r²SCAN gives Nd2Hf2O7 in Fd-3m (remark: 4f levels left out) a calculated Eg of 4.5 eV. Measurements on Nd2Hf2O7 (Fd-3m) find a band gap of 5.0 eV (single crystal, ultraviolet absorption).
r²SCAN gives SnVO4 in I41md (temperature: 300) a Γ_4ph/Γ_total of heat-carrying phonons at 300 K (r2SCAN, BTE) of 27.6 % and a phonon mean-free-path at a normalised accumulated thermal conductivity of 0.5 at 300 K (Peierls–Boltzmann equation, r²SCAN) of 3.1 nm.
r²SCAN+rVV10 predicts that Bi1 O6 P1 Zn2 in Pnma, #62 has a heat of formation of -1.9 eV/atom.
r²SCAN gives Al1 Fe4 Ni15 in P4/mmm, #123 a volume per atom of 11 Å^3/atom.
r²SCAN, static, by perturbation theory gives F2 Ge1 in P212121, #19 a max. static d_eff (all polarizations parallel) of 0.28 pm/V and a powder average of the second-order non-linear coefficient d at zero frequency of 0.2049 pm/V.
r²SCAN predicts that a (113)-oriented surface of Al2 La1 Pd2 in P4/nmm, #129 has a specific surface energy of 1.3 J/m².
r²SCAN+rVV10 gives Hg2 S1 Te2 Zn1 in Cmc21, #36 a magnetic moment of 0.0 μ_B/atom.
r²SCAN predicts that MgFe2 in Fd-3m has a bulk modulus K of 94 GPa.
r²SCAN+U predicts that Cd6 Mn1 O8 in Fm-3m, #225 has a heat of formation of -1.4 eV/atom.
Boltzmann equation in r²SCAN gives Ga1 Li1 S4 Zn2 in I-42m, #121 an off-diagonal fraction κOD/κL at 300 K (BTE, r2SCAN) of 0.72 %, a ratio of largest to smallest principal lattice thermal conductivity at 300 K from the phonon Boltzmann equation at the r²SCAN level of 1.09, a lattice thermal conductivity along the least conductive direction at 300 K (BTE, r2SCAN) of 15.07 W/(m·K), a mean ratio of phonon line width to phonon frequency at 300 K (DFT-BTE, r2SCAN) of 1.06 % and a lattice thermal conductivity (κxx + κyy + κzz)/3 at 300 K in r2SCAN of 15.5 W/(m·K).
r²SCAN gives Li2SnSe3 in Cc a volume per atom of 26 Å^3/atom. When it is measured, the volume is 25.08 Å³/atom (173 K, diffraction).
r²SCAN gives Lu3AlN2 in P63/mmc a volume per atom of 17 Å^3/atom.